First-principles data

Ca3Al2Si3O12 [Ia-3d] | optB88-vdW | isotropic shear modulus: 102 GPa | isotropic Young's modulus: 254 GPa | isotropic Poisson's ratio: 0.239 | elastic constant C11: 308 GPa | elastic constant C12: 89.2 GPa | elastic constant C13: 89.2 GPa; vs expt.: shear modulus 107 GPa (cubic garnet, single crystal, resonant ultrasound spectroscopy), Poisson's ratio 0.24 (grossular), C11 322 GPa (295 K, Brillouin scattering), C12 91.2 GPa (grossular, garnet, single crystal, 298 K, 99 mol% grossular)
hexagonal WC [P-6m2] | optB88-vdW | lattice constant a: 2.925 Å | lattice constant c: 2.851 Å; vs expt.: a = 2.9, c = 2.831 Å (simple hexagonal)
alpha-zinc silicate | PBE | volume: 12.9 Å³/atom; vs expt.: volume 12.52 Å³/atom (diffraction)
orthoferrite TbFeO3 | PBE | electronic permittivity: 11.4; vs expt.: electronic permittivity 4.81 (orthorhombic perovskite, single crystal, along c, 300 K, infrared reflectivity fit)
corundum-type Mg4Ta2O9 | BLYP (remark: the highest of several in any direction) | LO phonon at Γ: 766 cm⁻¹
Ba4Ru3O10 [Cmce] | optB86b-vdW | spin moment of Ru: 0.73 μB; vs expt.: ordered moment 1 μB (for Ru, neutron powder diffraction)
α-titanium | SCAN | volume: 17.2 Å³/atom; vs expt.: volume 17.66 Å³/atom (diffraction)
BiSbTeSe2 [R3m] | HSE06+D3 | calculated least direct gap: 0.52 eV; vs expt.: BiSbTeSe2 (alloy, R-3m): band gap 0.26 eV (5 K, onset of infrared transmittance)
KF (potassium fluoride) [Fm-3m] | HSE06+D3 | elastic constant C33: 83.9 GPa | elastic constant C44: 12.8 GPa | elastic constant C66: 12.8 GPa; vs expt.: C44 12.32 GPa (single crystal, 300 K)
BeAl2O4 (beryllium aluminum oxide) [Pnma] | PBE0 | isotropic shear modulus: 162 GPa | isotropic Young's modulus: 397 GPa | isotropic Poisson's ratio: 0.222 | elastic constant C11: 445 GPa | elastic constant C12: 128 GPa | elastic constant C13: 112 GPa; vs expt.: shear modulus 158.58 GPa (olivine, 298 K, Hill average from single-crystal constants, ultrasonic pulse), Young's modulus 446 GPa, Poisson's ratio 0.3
scheelite-type barium molybdate [I41/a] | vdW-DF2 (remark: without LO-TO splitting) | top optical phonon: 839 cm-1; vs expt.: highest zone-centre phonon 892 cm⁻¹ (spontaneous Raman)
zircon gadolinium vanadate | PBE0 | calculated band gap: 5.39 eV
rock-salt lead(II) telluride [Fm-3m] | PBEsol, at 300 K with vibrations, on the crystal relaxed again in that | volume: 34.0 Å³/atom; vs expt.: volume 33.61 Å³/atom (298 K, diffraction)
orthorhombic nickel monosilicide [Pnma] | rVV10 | bulk modulus: 158 GPa; vs expt.: bulk modulus 165 GPa (powder, 300 K, synchrotron X-ray diffraction in a diamond anvil cell)
CuAs2O4 [P42/mbc] | r²SCAN+D4 | spin moment of Cu: 0.69 μB
Heusler Ni2MnSn [Fm-3m] | AM05 | lattice constant a: 5.956 Å; vs expt.: a = 6.053 Å (L21, 298 K)
Cr23C6 [Fm-3m] | optB88-vdW | volume: 10.1 Å³/atom; vs expt.: volume 10.41 Å³/atom (diffraction)
antifluorite lithium sulphide [Fm-3m] | PBE+D3 | volume: 14.4 Å³/atom; vs expt.: volume 15.62 Å³/atom (diffraction)
CsCu2I3 [Cmcm] | rVV10 | energy of formation: -0.61 eV/atom
CaMgSi (calcium magnesium silicide) [Pnma] | BLYP | volume: 23.6 Å³/atom; vs expt.: volume 22.93 Å³/atom (296 K, diffraction)
RbClO3 (rubidium chlorate) [R3m] | PBE+D3 (remark: the highest polar mode's) | TO phonon at Γ: 901 cm⁻¹
alpha-scandium | r²SCANh | net moment: 0.75 μB/atom
half-Heusler LiCdP [F-43m] | PBE0 | energy of formation: -0.56 eV/atom
sulvanite copper niobium selenide [P-43m] | r²SCAN-L | lattice constant a: 5.676 Å; vs expt.: a = 5.655 Å (powder XRD)
CoGa2O4 (cobalt gallate) [Imma] | B3LYP | lattice constant a: 5.845 Å | lattice constant b: 5.979 Å | lattice constant c: 8.423 Å
rhombohedral trinickel disulfide | optB86b-vdW | spin moment of Ni: 0.00 μB
KClO4 (potassium chlorate(VII)) [Pnma] | PBE0 | energy of formation: -0.64 eV/atom; vs expt.: formation enthalpy -433.46 kJ/mol (298 K)
α-beryllium sulphate | PET-OMATPES (a learned potential that was trained on r²SCAN), at its own relaxed structure and not DFT's | volume: 11.5 Å³/atom; vs expt.: volume 11.59 Å³/atom (diffraction)
C14 ScFe2 | revPBE | net moment: 0.96 μB/atom; vs expt.: net moment 0.967 μB/atom (at 4.2 K, by magnetometry)
ilmenite cobalt(II) titanate | HSEsol | highest phonon at Γ with LO-TO splitting: 784 cm⁻¹
NaCl-type lithium bromide | r²SCAN+D3 (remark: without LO-TO splitting) | top optical phonon: 178 cm-1; vs expt.: LiBr (Fm-3m): highest zone-centre phonon 171 cm⁻¹ (film, 295 K, far-infrared transmission minimum)
Ba3Er2P4S16 [Pbcn], on the r2SCAN structure | DD-r²SCANH (remark: 4f levels left out) | calculated least direct gap: 4.12 eV